DFT results

crystal & symmetry & system & method & remark & mean atomic volume [Å³/atom] & experiment \\
\hline
cubic BaCrO$_3$ & - & - & LDA & not the ground state & 11 & - \\
Cd$_2$HgS$_3$ & I-4m2 & - & Stillinger-Weber (force field) & - & 25 & - \\
ReWS$_2$Se$_2$ & P3m1 & at 1.5 GPa & PBE+D3(BJ) & - & 18 & - \\
MnFe$_2$PdNi$_8$ & P4mm & - & PET-OMat-S (machine-learned potential) & - & 12 & - \\
PbTiO$_2$S & P4/mmm & at 2.5 GPa & PBEsol & - & 15 & - \\
Hg4SeTe2S & P1 & - & PET-OMAD-S+D3(BJ) (machine-learned potential) & - & 28 & - \\
Mo$_3$Mn$_3$B$_8$ & Pmm2 & - & PBE & - & 9 & - \\
ordered Sn$_{0.2}$Si$_{0.8}$ & R-3m & -2.4% biaxial strain in the (10-10) plane & PBE & - & 22 & - \\
AlB$_3$N$_4$ & Imm2 & - & PET-OMat-S+D3(BJ) (machine-learned potential) & - & 11 & - \\
ordered Ta$_{0.5}$Nb$_{0.5}$C & R-3m & at 6 GPa & PBEsol & - & 11 & - \\
Sr2GdBiO6 & P21/c & - & PBE+U & - & 16 & - \\
P-gold(I) bromide & - & -0.8% biaxial strain in the (001) plane & rev-vdW-DF2 & - & 28 & unstrained AuBr (P42/ncm): volume = 28.02 Å³/atom (diffraction) \\
ordered Si$_{0.5}$Ge$_{0.5}$ & P3m1 & +1% uniaxial strain along [1-100] & Tersoff (force field) & - & 21 & - \\
copper scandium oxide & P4/mmm & - & LDA & - & 10 & CuScO2 (P63/mmc): volume = 12.74 Å³/atom (290 K, diffraction) \\
Fe$_3$Pt$_2$Pd$_3$Cu$_4$ & P2/m & - & PBEsol & not the ground state & 13 & - \\
PdCoGeSi & Pmn2$_1$ & - & PBE & - & 14 & - \\